DFT results

## Au4BrCl3 (space group Pmm2, #25)
HSE06 results
computed bandgap energy: 2.7 eV

## MnPt (space group I4_1/amd, #141)
r2SCAN results
computed bandgap energy: 0.0 eV
experiment: MnPt (P4/mmm): band gap 0 eV (metallic, no gap)

## AlP3O9 (space group P-6c2, #188)
r2SCAN results
computed bandgap energy: 6.3 eV

## Cs3Cu2O4 (space group Cmcm, #63)
r²SCAN+rVV10 results
computed bandgap energy: 0.6 eV